First-principles data

r2SCAN+U gives CeB4O6(OH)2Cl (space group Cc) (remark: without LO-TO splitting) a highest zone-center phonon of 3646 cm⁻¹. r2SCAN+rVV10 gives InSiSe3 (space group P-31m) (remark: without LO-TO splitting) a highest zone-center phonon of 544 cm⁻¹. r2SCAN gives Ti7TaC8 (titanium tantalum carbide) (space group Fm-3m) (remark: without LO-TO splitting) a highest zone-center phonon of 792 cm⁻¹. r2SCAN gives K3NaRe2O9 (potassium sodium rhenium oxide) (space group P6_3/mmc) (remark: has imaginary modes; without LO-TO splitting) a highest zone-center phonon of 940 cm⁻¹. r2SCAN+U predicts that Ti4O5 (titanium oxide) (space group I4/m) (remark: without LO-TO splitting) has a highest zone-center phonon of 581 cm⁻¹. r2SCAN predicts that CoNb3S6 (cobalt niobium sulfide) (space group P6_322) (remark: without LO-TO splitting) has a highest zone-center phonon of 417 cm⁻¹. r2SCAN+rVV10 gives SrLa2Te4 (strontium lanthanum telluride) (space group I-42d) (remark: without LO-TO splitting) a highest zone-center phonon of 136 cm⁻¹. r2SCAN gives LaCrSe3 (lanthanum chromium selenide) (space group Pnma) (remark: without LO-TO splitting) a highest zone-center phonon of 281 cm⁻¹. r2SCAN+rVV10 predicts that SbF3 (space group P4/nmm) (remark: has imaginary modes; without LO-TO splitting) has a highest zone-center phonon of 584 cm⁻¹. r2SCAN+rVV10 gives ThSO7Te (space group P2_1/c) (remark: without LO-TO splitting) a highest zone-center phonon of 1213 cm⁻¹. r2SCAN+rVV10 gives NaCHN4·H2O (space group Pmma) (remark: without LO-TO splitting) a highest zone-center phonon of 3384 cm⁻¹. r2SCAN+rVV10 gives RbSn2Cl5 (rubidium tin chloride) (space group I4/mcm) (remark: has imaginary modes; without LO-TO splitting) a highest zone-center phonon of 256 cm⁻¹. r2SCAN gives Zr2Pr2O7 pyrochlore (remark: without LO-TO splitting) a highest zone-center phonon of 745 cm⁻¹. r2SCAN gives YBi3V4O16 (yttrium bismuth vanadium oxide) (space group C222) (remark: without LO-TO splitting) a highest zone-center phonon of 886 cm⁻¹. r2SCAN predicts that Ge7Si9 (space group Pm) (remark: without LO-TO splitting) has a highest zone-center phonon of 492 cm⁻¹. r2SCAN predicts that Ti4GaC2 (space group Cmcm) (remark: without LO-TO splitting) has a highest zone-center phonon of 631 cm⁻¹. r2SCAN gives CaIr2Ge2 (calcium iridium germanide) (space group I4/mmm) (remark: without LO-TO splitting) a highest zone-center phonon of 279 cm⁻¹. r2SCAN gives CaAuSb (calcium gold antimonide) (space group P6_3/mmc) (remark: has imaginary modes; without LO-TO splitting) a highest zone-center phonon of 207 cm⁻¹. r2SCAN+rVV10 gives hexagonal LiI (remark: without LO-TO splitting) a highest zone-center phonon of 315 cm⁻¹. When LiI (Fm-3m) is measured, the highest zone-centre phonon is 144 cm⁻¹ (film, far-infrared transmission). r2SCAN+rVV10 gives In2CdGeAs4 (space group I-42m) (remark: without LO-TO splitting) a highest zone-center phonon of 258 cm⁻¹. r2SCAN+U predicts that Ca2VF8 (calcium vanadium fluoride) (space group C2/m) (remark: has imaginary modes; without LO-TO splitting) has a highest zone-center phonon of 681 cm⁻¹. r2SCAN gives InAl3N4 (indium aluminum nitride) (space group Cm) (remark: without LO-TO splitting) a highest zone-center phonon of 742 cm⁻¹. r2SCAN+U gives YInMo2O8 (space group P-3m1) (remark: has imaginary modes; without LO-TO splitting) a highest zone-center phonon of 967 cm⁻¹. r2SCAN gives TiCa2SiO6 (space group Fm-3m) (remark: has imaginary modes; without LO-TO splitting) a highest zone-center phonon of 911 cm⁻¹. r2SCAN+rVV10 gives orthorhombic SnSe (space group Pnma) (remark: without LO-TO splitting) a highest zone-center phonon of 193 cm⁻¹. r2SCAN gives AsP2O7 (space group P1) (remark: without LO-TO splitting) a highest zone-center phonon of 1305 cm⁻¹. r2SCAN gives RhSnTe (rhodium tin telluride) (space group P2_1/c) (remark: without LO-TO splitting) a highest zone-center phonon of 226 cm⁻¹. r2SCAN predicts that Am2Ge2O7 (space group Fd-3m) (remark: without LO-TO splitting) has a highest zone-center phonon of 689 cm⁻¹. r2SCAN gives Ba3SrBiO6 (barium strontium bismuth oxide) (space group R-3) (remark: without LO-TO splitting) a highest zone-center phonon of 519 cm⁻¹. r2SCAN+rVV10 gives BiO4N (space group Pcca) (remark: without LO-TO splitting) a highest zone-center phonon of 1619 cm⁻¹. r2SCAN+rVV10 predicts that SrAs2O4 (space group C2) (remark: without LO-TO splitting) has a highest zone-center phonon of 823 cm⁻¹. r2SCAN gives CaNb2O6 (calcium niobium oxide) (space group C2/m) (remark: without LO-TO splitting) a highest zone-center phonon of 862 cm⁻¹. Measurements on CaNb2O6 (Pbcn) find a highest zone-centre phonon of 904 cm⁻¹ (powder, FT-Raman at room temperature).